With DFT (r2SCAN), we obtain for hexagonal HfAl2Ga6 (P6/mmm) a volumetric mass density of 7.076 g/cc, a mean distance to the closest neighbouring atom of 2.669 Å, a lattice parameter a of 7.849 Å, a c lattice constant of 2.862 Å and a mean distance d_avg of the 14 nearest atoms from the Hf site of 2.982 Å.
With PET-OMAD-S (machine-learned potential), we obtain for triclinic Bi9Se4S2 (P-1) a bulk modulus B of 46 GPa.
Calculations on trigonal W2Ge (P-31m) with DFT-PBEsol yield a DOS within ~0.2 eV of E_F of 0.514 states/eV per atom.
Calculations on HfTaSi2C4 (P3m1) with LAK yield an atomic volume of 12.9 Å3/atom.
Calculations on monoclinic In3Al2As2Sb3 (Cm) with DFT-PBEsol yield an E_form of -0.15 eV atom⁻¹.
With DFT-PBEsol, we obtain for rhombohedral CaGa2GeO6 (R-3) an E_form of -2.18 eV atom⁻¹.
With DFT (r2SCAN), we obtain for tetragonal Mg5NiIn (P4/mmm) an E_form of -0.09 eV atom⁻¹.
With LMBJ, we obtain for rhombohedral Ga2AsPO6 (R3m) an electron band mass of 0.47 mₑ.
Calculations on tetragonal V5MoC4 (P4/m) with GFN1-xTB (tight binding) (remark: without LO-TO splitting) yield a highest phonon wavenumber at q = 0 (without LO–TO splitting) of 1192 cm^-1.
Calculations on orthorhombic Y2SiGe (Amm2) with DFT-PBEsol yield an atomic volume of 21.5 Å3/atom.
With DFT (r2SCAN), we obtain for monoclinic CsSnH (P21/m) an atomic volume of 34.2 Å3/atom.
Calculations on Ba2Li6In (P-3m1) (+1.5% uniaxial strain along [0001]) with hybrid DFT (HSE06) yield a computed band gap of 0.00 eV.
With DFT (LDA), we obtain for cubic antiperovskite Ca3GeO (Pm-3m) an atomic volume of 19.5 Å3/atom. When it is measured, the volume is 21.14 Å³/atom (diffraction).
With DFT (r2SCAN), we obtain for tetragonal MgMnSi (P4/nmm) (uniaxial strain ε = +1.2% along [001]) (remark: doubtful) an orbital moment of the most magnetic element of 0.021 μ_B, an E_strain of 1.089 meV atom⁻¹ and a uniaxial stress (+ tensile, − compressive) of 1.817 GPa.
Calculations on hexagonal NaSnAs (P63mc) with hybrid DFT (HSE06) yield a computed minimum direct energy gap of 0.968 eV. Measurements on it find a smallest direct gap of 0.76 eV (powder, diffuse reflectance).
With r2SCAN+D3(BJ)-ATM, we obtain for monoclinic C6H14N2 (P21/c) (+0.75% biaxial strain parallel to (001)) an atomic volume of 7.7 Å3/atom. When unstrained C6H14N2 (P21/c) is measured, the volume is 8.56 Å³/atom (170 K, diffraction).
With DFT-PBEsol, we obtain for tetragonal MnGaGe (P4/nmm) a lattice parameter a of 3.892 Å, a c lattice constant of 5.764 Å, a volumetric mass density of 7.506 g/cc, a mean distance to the closest neighbouring atom of 2.496 Å, a shortest Mn nearest-neighbour distance of 2.509 Å and a largest Mn–ligand distance in the first coordination shell of 2.752 Å. As measured, it has a = 3.963, c = 5.895 Å (Cu2Sb type).
Calculations on trigonal Ti3MoSi2 (P-3m1) with PET-OMat-S (machine-learned potential) yield a lowest zone-centre optic mode frequency (negative when imaginary) of 152.4 cm^-1.
With DFT-PBEsol, we obtain for monoclinic BeCdHgSe3 (Cm) an atomic volume of 24.0 Å3/atom.
Calculations on Cs2Rb2HgSb2 (R-3m) (-2% biaxial strain in the (0001) plane) with hybrid DFT (HSE06) yield a strain perpendicular to the (0001) plane of 0.888 %.
Calculations on CoNi2Sn (P4/mmm) with PBEsol+DMFT yield a largest long-lived d-shell local moment in the paramagnetic state of 0.664 μ_B, a maximum instantaneous local moment of a d shell of 1.489 μ_B and an effective mass enhancement of 1.951.
With DFT (r2SCAN), we obtain for Rh7Cd (Fm-3m) an atomic volume of 14.4 Å3/atom.
Calculations on Fe2Pt5Ni2Si (P4/mmm) with hybrid DFT (HSE06) yield a computed band gap of 0.00 eV.
With DFT (LDA), we obtain for rhombohedral CdInBiTe (R3m) a bulk modulus B of 45 GPa.
Calculations on monoclinic NaLiInGaS4 (C2) with MACE-MPA-0 (machine-learned potential) yield an atomic volume of 24.1 Å3/atom.
With hybrid DFT (HSE06), we obtain for tetragonal HfV3 (P4/nmm) a DOS within ~0.2 eV of E_F of 0.968 states/eV per atom.
Calculations on orthorhombic C2H6Cl5SeTa (Cmc21) (under +2.25% shear between [001] and [100]) with r2SCAN+D3(BJ) (remark: doubtful: the cell may not be fully relaxed) yield a hole effective mass (harmonic mean over directions) of 4.195 mₑ, an E_strain of 0.046 meV atom⁻¹ and a shear stress component of 0.066 GPa.
With PET-OMat-S (machine-learned potential), we obtain for monoclinic MgVPO6 (Cm) an atomic volume of 12.8 Å3/atom.
Calculations on TiMo2 (Fd-3m) (on the lattice of ZrMo2) with vdW-DF-cx yield a DOS within ~0.2 eV of E_F of 0.625 states/eV per atom.
Calculations on PtCu3Al (Imm2) with DFT (r2SCAN) yield an atomic volume of 12.7 Å3/atom.
Calculations on tetragonal RbCO (I4/mmm) with hybrid DFT (HSE06) yield a computed minimum direct energy gap of 3.576 eV and a median optical excitation energy of 10.67 eV.
Calculations on AgCuHgPbS4 (I-4) with PET-OMAD-S (machine-learned potential) yield an atomic volume of 23.1 Å3/atom.